In experiments on Te (P3121), the work function is 4.95 eV. With revTPSS, we obtain for a (10-11)-oriented surface of trigonal Te (8.4 Å slab) a work function of 5.32 eV.
With PET-OMAD-S (machine-learned potential), we obtain for orthorhombic VTiSi4 (space group No. 38) a bulk modulus of 145 GPa.
Calculations on rhombohedral AlInCTe (space group No. 160) with DFT (PBEsol) yield a lattice constant a of 3.579 Å, a lattice constant c of 21.80 Å, a density of 5.795 g/cm³, a mean distance to the nearest neighbour of 2.296 Å and a shortest distance between two atoms of 2.079 Å.
Calculations on a (001)-oriented surface of tetragonal InCuNa2P2 (space group No. 115) (7.1 Å slab) with DFT (PBE) yield a mean distance to the nearest neighbour of 2.766 Å, a distance between the film's outermost nuclei of 4.940 Å and a shortest distance between two atoms of 2.627 Å.
Calculations on C_N in tetragonal Zr3N4 (space group No. 141) (on 1 of 16 sublattice sites) with r²SCAN+D3(BJ)-ATM (remark: doubtful: the cell isn't fully relaxed) yield a net spin moment of the cell of 0.918 μB and a largest spin moment on one atom of 0.345 μB.
Calculations on a (010)-oriented surface of orthorhombic Zn2BeS2Te (space group No. 44) (5.9 Å slab) with PET-OMat-S (machine-learned potential) yield a surface energy of 0.41 J/m².
Calculations on monoclinic ordered Cd0.5Zn0.5Mo0.5W0.5O4 (space group No. 3) with DFT (PBEsol) yield a volume of 11.7 Å³ per atom.
With DFT (PBEsol), we obtain for Zn_i^× in body-centered tetragonal ZnO (biaxial ε∥ = +3% on (001), 32 atoms/cell) a largest shift of a host atom of 1.437 Å.
Calculations on a (11-20)-oriented surface of rhombohedral ordered InP0.5Sb0.5 (space group No. 160) (8.9 Å slab) with DFT (PBEsol) yield an electron affinity of 4.06 eV.
With PW91, we obtain for half-Heusler MnNiSb (remark: doubtful: the average over energy may be far from the value at the Fermi level itself, and can even change the other way) a spin polarisation near the Fermi level of 75.97 %.
In the lab, Ag3In (Pm-3m) shows a volume of 17.79 Å³/atom (diffraction). Calculations on Ag3In (space group P-6m2) with DFT (PBE) yield a volume of 19.5 Å³ per atom.
With MACE-MPA-0+D3(BJ) (machine-learned potential), we obtain for P_Se in trigonal Sn2HfS5Se (space group No. 156) (on 1 of 4 sublattice sites) a substitution energy of 1.58 eV.